Computed values

When Be$_{3}$Ni (I4/mmm) is calculated with DFT-PBEsol, the unit-cell parameter a is 3.127 Å and the unit-cell edge length c is 6.794 Å.

When Cd substituting for Ga in GaAl3O6 (R3) (1 in 4) is calculated with DFT-PBEsol, the unit-cell parameter a is 4.872 Å, the unit-cell edge length c is 13.20 Å, the mean dopant–neighbour distance over the 6 closest atoms is 2.189 Å and the relative change in mean atomic volume is 2.261 %.

When Ba$_{2}$FeO$_{6}$Ta (P4/mmm) is calculated with DFT-PBE, the unit-cell parameter a is 4.028 Å and the unit-cell edge length c is 8.481 Å.

We ran PBE+D3(BJ) on a Br substitutional on Se in 2H-SSeW (P6$_{3}$mc) (1 in 8) and found that its unit-cell parameter a is 3.206 Å, its mean dopant–neighbour distance over the 3 closest atoms is 2.633 Å and its relative change in mean atomic volume is 0.076 %.

We ran DFT-PBEsol on a Ga substitutional on Au in AuPdTi$_{2}$ (Pmm2) (25% Ga) and found that its unit-cell parameter a is 2.748 Å, its unit-cell edge length b is 4.601 Å, its unit-cell edge length c is 4.888 Å, its mean dopant–neighbour distance over the 12 closest atoms is 2.771 Å and its relative change in mean atomic volume is -1.055 %.

We ran DFT-PBE on K$_{2}$Te (Immm) (under +1% of biaxial strain in the (110) plane) and found that its unit-cell parameter a is 5.759 Å, its unit-cell edge length b is 5.885 Å and its unit-cell edge length c is 8.322 Å.

We ran DFT-PBEsol on Ag substituting for Mg in orthorhombic MgSiN2 (Pna21) (1 in 8) and found that its unit-cell parameter a is 5.265 Å, its unit-cell edge length b is 6.529 Å, its unit-cell edge length c is 5.016 Å, its mean dopant–neighbour distance over the 4 closest atoms is 2.234 Å and its relative change in mean atomic volume is 1.134 %.

Experimentally, Ba2PCl (R-3m) has a = 4.631, c = 22.71 Å (diffraction) and a density of 4.01 g/cm³ (anti-α-NaFeO2 type). We ran DFT-r2SCAN on Ba2PCl (R-3m) and found that its unit-cell parameter a is 4.661 Å, its unit-cell edge length c is 22.64 Å, its ρ is 3.989 g/cc, its mean nearest-neighbour distance is 3.234 Å and its minimum atomic pair distance r$_{min}$ is 3.177 Å.

When P substituting for Si (site 2 of 2) in SnGe5Si2 (P3m1) (1 in 8) is calculated with DFT-PBEsol, the unit-cell parameter a is 4.043 Å, the unit-cell edge length c is 13.23 Å, the mean dopant–neighbour distance over the 4 closest atoms is 2.427 Å and the relative change in mean atomic volume is -0.192 %.

When TiW (Cmmm) is calculated with DFT-PBE, the unit-cell parameter a is 3.173 Å, the unit-cell edge length b is 4.542 Å and the unit-cell edge length c is 4.487 Å.

When a P substitutional on S in MoNbS$_{2}$Se$_{2}$ (P-6m2) (1 in 8) is calculated with r2SCAN+D3(BJ), the unit-cell parameter a is 3.325 Å, the unit-cell edge length c is 12.45 Å, the mean dopant–neighbour distance over the 3 closest atoms is 2.446 Å and the relative change in mean atomic volume is -0.054 %.

We ran DFT-PBE on InAuNiSn (P3m1) and found that its unit-cell parameter a is 4.204 Å, its unit-cell edge length c is 5.292 Å, its ρ is 10.03 g/cc, its mean nearest-neighbour distance is 2.656 Å and its minimum atomic pair distance r$_{min}$ is 2.639 Å.

We ran PBE+D3(BJ) on an As substitutional on S (next to 3 Hf) in HfS$_{2}$Se$_{2}$Zr (P3m1) (under +1% of biaxial strain in the (0001) plane, 1 in 8) and found that its unit-cell parameter a is 3.709 Å, its unit-cell edge length c is 11.67 Å, its mean dopant–neighbour distance over the 3 closest atoms is 2.658 Å and its relative change in mean atomic volume is -0.697 %.

We ran DFT-PBE on a C substitutional on N (site 1 of 4) in AlGa$_{5}$N$_{4}$P$_{2}$ (Cm) (25% C) and found that its unit-cell parameter a is 12.98 Å, its unit-cell edge length b is 3.282 Å, its unit-cell edge length c is 8.354 Å, its mean dopant–neighbour distance over the 4 closest atoms is 2.038 Å and its relative change in mean atomic volume is 0.437 %.

Measurements on Ag3Sn (Pmmn) find a = 2.99, c = 4.81 Å (on the paper's own axes) and a density of 9.83 g/cm³ (aged filings). When orthorhombic Ag$_{3}$Sn is calculated with DFT-PBE, the unit-cell parameter a is 4.877 Å, the unit-cell edge length b is 6.057 Å, the unit-cell edge length c is 5.260 Å, the ρ is 9.455 g/cc, the mean nearest-neighbour distance is 2.986 Å and the minimum atomic pair distance r$_{min}$ is 2.981 Å.

When a C substitutional on N (next to 2 Sc and 4 Zr) in N$_{4}$ScZr$_{3}$ (Pm-3m) (1 in 16) is calculated with DFT-PBE, the unit-cell parameter a is 4.583 Å, the mean dopant–neighbour distance over the 6 closest atoms is 2.278 Å and the relative change in mean atomic volume is 0.542 %.